Task: estimate the hybrid DFT (HSE06) result for HfNiP (P-6m2).
Answer: density of states N(E) averaged over approximately EF ± 0.2 eV 0.426 states/eV per atom and average Fermi velocity 5.314 10⁵ m/s

Q: What does HISS give for ZrVB4 (Immm) (on the lattice of TaVB4)?
A: The calculated band gap is 0.00 eV.

Task: estimate the DFT (r2SCAN) result for Ca3Al2GaSi2TaO14 (C2).
Answer: max. Γ phonon freq. (computed cell) 999.8 cm^-1 and mixing energy relative to Ca3Ga3Si2TaO14 and Ca3Al3Si2TaO14 in the P321 structure 0.365 meV/atom

Q: What does DFT (PBEsol) give for trigonal HgBe5S3Se3 (P3m1, #156)?
A: The V/N is 17.1 Å³ per atom.

Task: estimate the hybrid DFT (HSE06) result for cubic Sc4Sb3Se (Pm-3m, #221) (fixed Sc4As3Se cell).
Answer: calculated band gap 0.00 eV

Q: What does v2-sregTM give for orthorhombic Mg3Ni2Cu (Cmmm, #65) (remark: doubtful)?
A: The density of states N(E) averaged over approximately EF ± 0.2 eV is 0.450 states/eV per atom.

Task: estimate the DFT (r2SCAN) result for monoclinic AlGa2PO7 (Cm, #8).
Answer: average distance from Al to its 5 nearest neighbors 1.865 Å and average distance from Ga to its 5 nearest neighbors 1.930 Å

Task: estimate the DFT (r2SCAN) result for rhombohedral Ga6BAs7 (R3m, #160) (fixed Al6BAs7 cell).
Answer: lowest ω_opt(Γ) (< 0 if imaginary) 38.30 cm^-1

Q: What does DFT (PBEsol) give for K2HgGeSe4 (I-42m)?
A: The formation energy per atom is -0.69 eV/atom.

Task: estimate the TM result for monoclinic BaMgC2N4 (P2/m, #10) (remark: doubtful: the cell and its end members may not have kept one structure).
Answer: mixing energy relative to MgCN2 and BaCN2 in the R-3m structure 92.95 meV/atom

Q: What does G0W0+BSE give for rhombohedral MgZnSe2 (R3m, #160) (-2.4% biaxial strain parallel to (0001))?
A: The real part of the complex refractive index at 589 nm with excitonic effects is 2.639.

Q: What does MACE-MPA-0 (machine-learned potential) give for rhombohedral LiInS2 (lithium thioindate) (R-3m, #166)?
A: The V/N is 19.0 Å³ per atom.
Experimentally, LiInS2 (Pna21) has a volume of 22.43 Å³/atom (diffraction).

Task: estimate the hybrid DFT (HSE06) result for orthorhombic MgZn3Te3Se (Amm2, #38).
Answer: average electron effective mass 0.14 m₀

Q: What does DFT (r2SCAN) give for SrZrPt2 (P4/mmm)?
A: The density of states N(E) averaged over approximately EF ± 0.2 eV is 0.523 states/eV per atom, the average Fermi velocity is 4.996 10⁵ m/s, the polarization-averaged intraband plasma energy is 4.601 eV, the in-plane Drude plasma frequency is 5.013 eV, the Drude plasma energy ħω_p along the c axis is 3.639 eV and the direction-averaged ρλ is 14.61 10⁻¹⁶ Ω m².

Task: estimate the hybrid DFT (HSE06) result for HfTi3CN3 (Pm-3m).
Answer: V/N 10.1 Å³ per atom

Q: What does PET-OMAD-S (machine-learned potential) give for rhombohedral Na2CaPbBr6 (R3, #146) (remark: without LO-TO splitting)?
A: The top zone-centre optical mode is 183 cm^-1.